Computed values

cubic zirconium nitride, biaxially strained by +3% in the (001) plane by r²SCAN => lowest zone-centre optic mode frequency (negative when imaginary) 408.8 cm^-1
GeSc2Te4 (R-3m) by rVV10 => cell volume per atom 30.1 Å³/atom
antimony (Pm-3m) by LDA => cell volume per atom 28.4 Å³/atom; vs expt.: volume 31.55 Å³/atom (diffraction)
scandium arsenate (I-4) by PBE => elastic stiffness constant C33 30.30 GPa, elastic stiffness constant C44 5.04 GPa, v_t (polycrystal) 1.914 km/s, Debye characteristic temperature from elastic data 222.1 K